Simulation summary

- ZrOS (space group P2_13, No. 198), +2.25% biaxial strain parallel to (001): PET-OMAD-S (machine-learned potential) energy relative to the unstrained cell 9.604 meV/atom, mean in-plane stress, positive in tension 4.458 GPa
- FePtPdNi (space group Pmmm, No. 47): PBEsol magnetic moment 1.2 μB per atom
- InGa2P3 (space group I-4m2, No. 119), +1.5% biaxial strain parallel to (110): PET-OMat-S (machine-learned potential) volume 23 Å³ per atom
- cubic PbTiO3 (space group Pm-3m, No. 221), optimization started from an orthorhombic Pmmm cell: LDA transverse speed of sound in a polycrystal 3.510 km/s, elastic Debye temperature 512.7 K; vs observed: PbTiO3 (P4mm): Debye temperature 337 K (polycrystal, calorimetric, specific heat)
- Cr2MnSb3 (space group P-3m1, No. 164), -1% biaxial strain parallel to (0001): SevenNet-l3i5 (machine-learned potential) volume 20 Å³ per atom
- AlTaO4 (space group P-4m2, No. 115): SevenNet-l3i5 (machine-learned potential) volume 10 Å³ per atom; vs observed: AlTaO4 (C2/m): volume 11.73 Å³/atom (diffraction)
- BaSrTi2O6 (space group P4mm, No. 99), +3% biaxial strain parallel to (001): rSCAN electron effective mass 0.66 electron masses
- WSiO4 (space group F-43m): LAK (remark: doubtful: it includes the strain energy of another functional's geometry) formation energy -2.0 eV per atom
- Pb2HfTiO6 (space group P4/mmm), at 5 GPa: PBE lattice constant a 4.044 Å, lattice constant c 8.003 Å, density 9.350 g/cm³, mean distance to the nearest neighbour 2.142 Å
- CsCl-type RuSi (space group Pm-3m), -1% biaxial strain in the (001) plane: PBE (remark: doubtful: the k-mesh, or the interpolation on it, may be too coarse) density of states within about 0.2 eV of the Fermi level 0.134 states/eV per atom
- CaPbF4 (space group R-3m, No. 166), -1% biaxial strain parallel to (0001): PBEsol strain normal to the (0001) plane 1.079 %
- zinc-blende SnGe: MACE-MPA-0 (machine-learned potential) volume 28 Å³ per atom